PET-OMat-S (machine-learned potential) gives Ca₃Au₃PSb₂ in P6̄2m, #189 an average volume per atom of 23.4 A^3/atom.
PBEsol gives Ta₂Ti₂Cu₃ in P3m1, #156 an average volume per atom of 14.4 A^3/atom.
PBEsol gives FeCo₂PdNi₄ in Pmmm, #47 an average volume per atom of 11.1 A^3/atom.
r2SCAN+rVV10 predicts that Pb₂Bi₂AsPO₁₀ in P1, #1 has an average volume per atom of 15.1 A^3/atom.
r2SCAN+rVV10 predicts that AlGeTe3 in Cmc21 has an average volume per atom of 30.2 A^3/atom.
HSE06 predicts that Ir₂NiRu₅Cu₄ in Cm, #8 has an average volume per atom of 12.9 A^3/atom.
PBEsol predicts that hexagonal YGaO3 in P63cm has an average volume per atom of 12.2 A^3/atom.
r²SCAN gives Ba₂AuCu in Amm2, #38 an average volume per atom of 33.2 A^3/atom.
r²SCAN gives Mg2Cd3Se2Te3 in F222 an average volume per atom of 32.0 A^3/atom.
PBE0-1/3 gives MgCd₂S₂Te in Cm, #8 an average volume per atom of 27.4 A^3/atom.
PBEsol predicts that ordered In₀.₅Ga₀.₅P in Cmmm, #65 has an average volume per atom of 23.8 A^3/atom.
LDA gives AlInGa₄Te₃S₃ in Cm, #8 an average volume per atom of 24.8 A^3/atom.
PBEsol predicts that Ag2TeO3 in P21/c has an average volume per atom of 14.6 A^3/atom. In experiments on it, the volume is 15.13 Å³/atom (diffraction).
r2SCANh predicts that Li2BaP2 in Fmmm has an average volume per atom of 19.9 A^3/atom.
rev-vdW-DF2 gives BiSb7S12 in Pm an average volume per atom of 24.3 A^3/atom.
HSE06 predicts that Sr2HfZrO6 in I4/m has an average volume per atom of 13.7 A^3/atom.
PET-MAD-S 1.6 (machine-learned potential) gives ordered LaGa₀.₅Al₀.₅Si₂ in Amm2, #38 an average volume per atom of 20.1 A^3/atom.
PBEsol predicts that ordered In₀.₂₅Ga₀.₅Al₀.₂₅P in P3m1, #156 has an average volume per atom of 21.5 A^3/atom.
SevenNet-l3i5 (machine-learned potential) predicts that PdPt₃In₄ in Im3̄m, #229 has an average volume per atom of 18.3 A^3/atom.
SevenNet-0 (machine-learned potential) gives ordered RbNaCdTe₁.₅Se₀.₅ in Pm, #6 an average volume per atom of 36.2 A^3/atom.
HSE06 gives Y9Zn2Ga in Cmmm an average volume per atom of 28.7 A^3/atom.
PBEsol predicts that BaAu₂InBi in I4̄m2, #119 has an average volume per atom of 26.9 A^3/atom.
MACE-MPA-0 (machine-learned potential) predicts that MnPdNi in P6̄m2, #187 has an average volume per atom of 13.7 A^3/atom.
PET-OMAD-S (machine-learned potential) gives cadmium germanium diarsenide in P4̄m2, #115 an average volume per atom of 25.2 A^3/atom.
r²SCAN predicts that CrB-type nickel monoboride has an average volume per atom of 7.9 A^3/atom. As measured, it has a volume of 8.02 Å³/atom (diffraction).
HISS gives Ca₄Ag₂AuBi in R3̄m, #166 an average volume per atom of 27.0 A^3/atom.
r²SCAN gives In2GaNSb2 in P3m1 an average volume per atom of 26.0 A^3/atom.
r²SCAN predicts that Sr₃Zn₂Sn₂ in Immm, #71 has an average volume per atom of 31.0 A^3/atom.
r2SCAN+D3(BJ) gives BiSF in P3m1, #156 an average volume per atom of 20.1 A^3/atom.
PBEsol predicts that β-CsBiS₂ has an average volume per atom of 32.9 A^3/atom.
AM05 gives Zr₂V₃Ir in R3̄m, #166 an average volume per atom of 16.1 A^3/atom.
r²SCAN predicts that SrHN in I4mm, #107 has an average volume per atom of 14.3 A^3/atom.